{"formula": "Mg4Ni3", "sg": "C2/m", "case": "(001) surface, 5.3 Å film", "xc": "PBEsol", "calculated band gap [eV]": 0.00}
{"formula": "SrCa2F6 (110) surface", "sg": "Immm", "case": "slab thickness = 13.0 Å", "xc": "HSE06@PBE", "calculated band gap [eV]": 8.52}
{"formula": "Ta2Si (101) surface", "sg": "I4/mcm", "case": "slab thickness = 7.9 Å", "xc": "PBE", "calculated band gap [eV]": 0.00, "measured": "bulk Ta2Si (I4/mcm): band gap 0 eV (metallic, no gap)"}
{"formula": "t-HfO2", "xc": "LDA", "calculated band gap [eV]": 4.48, "measured": "HfO2 (amorphous): band gap 5.7 eV (electron energy loss spectroscopy)"}
{"formula": "cubic SrCl2 (111) surface", "case": "slab thickness = 16.0 Å", "xc": "PBE", "calculated band gap [eV]": 5.04, "measured": "bulk SrCl2 (Fm-3m): band gap 7.5 eV (Cl K and L2)"}
{"formula": "Ga5PAs2Sb2 (11-20) surface", "sg": "R3m", "case": "slab thickness = 8.2 Å", "xc": "PBE", "calculated band gap [eV]": 0.80}
{"formula": "Pb2SSe", "sg": "P4/nmm", "xc": "PBEsol", "calculated band gap [eV]": 0.16, "measured": "PbS0.5Se0.5 (alloy, Fm-3m): band gap 0.33 eV (300 K)"}
{"formula": "SnSi3", "sg": "R3m", "xc": "HSE06@PBE", "calculated band gap [eV]": 0.69}
{"formula": "TaNbP2", "sg": "Imm2", "case": "(010) surface, 10.0 Å film", "xc": "HSE06", "calculated band gap [eV]": 0.00}
{"formula": "GeSnO4 (010) surface", "sg": "Cmmm", "case": "slab thickness = 6.6 Å", "xc": "HSE06@PBE", "calculated band gap [eV]": 2.97}
{"formula": "TiRuO4", "case": "(010)-cut slab, ~13 Å thick ({110} of the parent tetragonal lattice), outermost O replaced by S", "xc": "PBEsol", "calculated band gap [eV]": 0.00}
{"formula": "ZnCdTe2", "sg": "P-4m2", "xc": "PW91", "calculated band gap [eV]": 0.71}
{"formula": "InGaP2", "sg": "Cm", "xc": "PBE", "calculated band gap [eV]": 0.77, "measured": "InGaP2 (phase not stated): band gap 1.8 eV"}
{"formula": "Ga2GeSiO7 (010) surface", "sg": "Cm", "case": "slab thickness = 8.2 Å", "xc": "PBE", "calculated band gap [eV]": 2.83}
{"formula": "tetragonal ZrO2 (100) surface", "case": "slab thickness = 5.4 Å", "xc": "LAK", "calculated band gap [eV]": 3.04, "measured": "bulk ZrO2 (tetragonal, P42/nmc): band gap 5.8 eV"}
{"formula": "CdZnO2", "sg": "Pmc21", "case": "(010) surface, 18.2 Å film", "xc": "HSE06@PBE", "calculated band gap [eV]": 1.47}
{"formula": "In2AlAsSb2 (010) surface", "sg": "Imm2", "case": "slab thickness = 6.6 Å", "xc": "LDA", "remark": "doubtful: the gap is so narrow that the bands may be crossed or inverted", "calculated band gap [eV]": 0.10}
{"formula": "Mg3ZnS4 (11-20) surface", "sg": "P-6m2", "case": "slab thickness = 10.6 Å", "xc": "PBE+D3(BJ)", "calculated band gap [eV]": 2.19}
{"formula": "3R-MoSSe", "case": "ultrathin sheet, 2L", "xc": "PBE", "calculated band gap [eV]": 0.77, "measured": "MoSSe (P3m1): optical gap 1.78 eV (film, 1 layer, 0 K, photoluminescence of the neutral exciton)"}
{"formula": "WSSe", "sg": "P-3m1", "case": "ultrathin sheet, 4L", "xc": "HSE06", "calculated band gap [eV]": 1.37, "measured": "WSSe (P3m1): optical gap 1.89 eV (film, 1 layer, 4 K, reflectance contrast and photoluminescence)"}
{"formula": "Cu2InScO4", "sg": "P-3m1", "xc": "r2SCAN", "calculated band gap [eV]": 1.05}
{"formula": "antifluorite Mg2Ge", "sg": "Fm-3m", "case": "(311) surface, 5.8 Å film", "xc": "HSEsol", "calculated band gap [eV]": 0.00, "measured": "bulk Mg2Ge (antifluorite, Fm-3m): band gap 0.54 eV (298 K, indirect)"}
{"formula": "GeSb2Te4", "sg": "R3m", "xc": "HSE03", "calculated band gap [eV]": 0.31}
{"formula": "sphalerite ZnSe", "xc": "HSE06", "calculated band gap [eV]": 2.52, "measured": "band gap 2.58 eV (298 K, direct)"}
{"formula": "CaCuP", "sg": "P63/mmc", "case": "(11-20) surface, 6.0 Å film", "xc": "PBE", "calculated band gap [eV]": 0.52, "measured": "CaCuP (hexagonal, planar Cu-P sheets, P63/mmc): band gap 0.9 eV (film, optical transmission and reflection)"}
{"formula": "ZnO", "sg": "F-43m", "case": "(110) surface, 8.1 Å film", "xc": "HSE06@PBE", "calculated band gap [eV]": 2.90, "measured": "bulk ZnO (zinc blende, F-43m): band gap 3.27 eV"}
{"formula": "HfSiC2 (11-20) surface", "sg": "R3m", "case": "slab thickness = 8.2 Å", "xc": "HSE06@PBE", "calculated band gap [eV]": 1.47}
{"formula": "ScAsSe2Te", "sg": "R3m", "case": "ultrathin sheet, 2L", "xc": "PBE+D3(BJ)", "calculated band gap [eV]": 0.00}
{"formula": "rutile-type SiO2 (110) surface", "case": "slab thickness = 14.8 Å", "xc": "HSE06@PBE", "calculated band gap [eV]": 6.00, "measured": "bulk SiO2 (P42/mnm): optical gap 8.75 eV (single crystal, 290 K, optical absorption threshold)"}
{"formula": "SnGe", "sg": "F-43m", "xc": "WC", "calculated band gap [eV]": 0.00}
{"formula": "ZrIr3", "case": "(111)-cut slab, roughly 9 angstroms thick", "xc": "SCAN", "calculated band gap [eV]": 0.00}
{"formula": "Ru2GeSi (100) surface", "sg": "P21", "case": "slab thickness = 14.4 Å", "xc": "HSE06", "calculated band gap [eV]": 0.00, "measured": "bulk RuSi0.5Ge0.5 (alloy, P213): band gap 0.2 eV (electrical transport)"}